{"formula": "V2Pt3", "sg": "Immm, no. 71", "case": "under 1.5 GPa", "xc": "PET-OMAD-S (machine-learned potential)", "average volume per atom [Å3/atom]": 13.9}
{"formula": "Co3PdNi2", "sg": "P2/m", "xc": "DFT (PBEsol)", "formation energy [eV per atom]": 0.07}
{"formula": "V5Pd", "sg": "C2/m", "case": "-1.5% biaxial strain in the (001) plane", "xc": "r2SCAN meta-GGA", "average volume per atom [Å3/atom]": 13.2}
{"formula": "Sr4In2C", "sg": "I4_1/amd, no. 141", "xc": "MACE-MPA-0 (machine-learned potential)", "elastic tensor component C44 [GPa]": 20.16, "polycrystalline Poisson's ratio ν (Hill average)": 0.208, "longitudinal wave velocity of the polycrystalline aggregate [km s⁻¹]": 3.522, "isotropic aggregate VS [km s⁻¹]": 2.139, "Debye temperature from elastic wave velocities [K]": 222.0}
{"formula": "Cs2PdH6", "sg": "Fm-3m, no. 225", "xc": "DFT-LDA", "lowest zone-centre optic mode frequency (negative when imaginary) [cm^-1]": 61.23}
{"formula": "CsLiHgF6", "sg": "P-31c", "xc": "DFT (PBEsol)", "mean density of states in a window of roughly ±0.4 eV centred on EF [states/eV per atom]": 0.604}
{"formula": "BaAg2SnSe4", "sg": "I-42m, no. 121", "xc": "DFT (PBEsol)", "average volume per atom [Å3/atom]": 27.1, "experiment": "BaAg2SnSe4 (I222): volume = 27.81 Å³/atom (298 K, diffraction)"}
{"formula": "La2Sb2Te3", "sg": "R-3m", "xc": "optB88-vdW", "remark": "doubtful: it includes the strain energy of another functional's geometry", "formation energy [eV per atom]": -0.28}
{"formula": "Mo2Re2S3Te5", "sg": "P3m1, no. 156", "case": "under 1 GPa", "xc": "HSE03", "magnetization M [Bohr magnetons per atom]": 0.08}
{"formula": "C10H8N6", "sg": "P2_1, no. 4", "case": "under 1 GPa", "xc": "PET-OMat-S+D3(BJ) (machine-learned potential)", "remark": "doubtful: it relaxed to a cell whose proportions differ from the given one's by over 8%", "average volume per atom [Å3/atom]": 9.8, "experiment": "C10H8N6 (P21) at ambient pressure: volume = 9.85 Å³/atom (296 K, diffraction)"}
{"formula": "Ru3Pt2Ag", "sg": "Cm", "xc": "r2SCAN meta-GGA", "shortest Pt–X distance (X in the first shell) [Å]": 2.616, "maximum first-shell Pt–neighbour separation r_max [Å]": 2.829}
{"formula": "vanadium carbide", "sg": "Cmcm, no. 63", "xc": "DFT (PBEsol)", "formation energy [eV per atom]": -0.08, "experiment": "VC (Fm-3m): formation enthalpy = -100.9 kJ/mol (298 K)"}
{"formula": "Sr8RuIrO12", "sg": "R-3", "xc": "HSE06 hybrid DFT", "calculated VBM–CBM gap [eV]": 0.85}
{"formula": "Sr3HfGeO7", "sg": "I4mm", "xc": "r2SCAN meta-GGA", "average volume per atom [Å3/atom]": 13.5}
{"formula": "Mn5HgS4Se2", "sg": "P3m1, no. 156", "xc": "HSE06 hybrid DFT", "magnetization M [Bohr magnetons per atom]": 2.08}
{"formula": "MgPtPd2", "sg": "P4/mmm, no. 123", "xc": "DFT (PBEsol)", "remark": "without LO-TO splitting", "maximum zone-center phonon frequency (no LO-TO splitting) [cm^-1]": 273}
{"formula": "Zr4FeCu3", "sg": "P4/mmm", "xc": "DFT (PBEsol)", "average volume per atom [Å3/atom]": 16.5}
{"formula": "K2Au", "sg": "P6/mmm, no. 191", "case": "cell parameters taken from K2Cu", "xc": "r2SCAN meta-GGA", "elastic tensor component C44 [GPa]": 1.00}
{"formula": "CaPbSeO6", "sg": "P312", "xc": "HSE06 hybrid DFT", "formation energy [eV per atom]": -1.26}
{"formula": "InSbF6", "sg": "C2/m, no. 12", "xc": "HSE06 hybrid DFT", "calculated VBM–CBM gap [eV]": 4.23}
{"formula": "L12 Pt3Ag", "sg": "Pm-3m", "xc": "HSE06 hybrid DFT", "formation energy [eV per atom]": -0.01}
{"formula": "LaTeO", "sg": "Cmce, no. 64", "case": "+1.5% (001) biaxial strain", "xc": "MS2", "mean density of states in a window of roughly ±0.4 eV centred on EF [states/eV per atom]": 0.197}
{"formula": "tetragonal pentaerythritol (C5H12O4)", "case": "under 6 GPa", "xc": "MS-B86bl", "calculated VBM–CBM gap [eV]": 6.02}
{"formula": "Ba2Ag4In3Ga", "sg": "P-4m2, no. 115", "xc": "MN15-L", "mean density of states in a window of roughly ±0.2 eV centred on EF [states/eV per atom]": 0.700}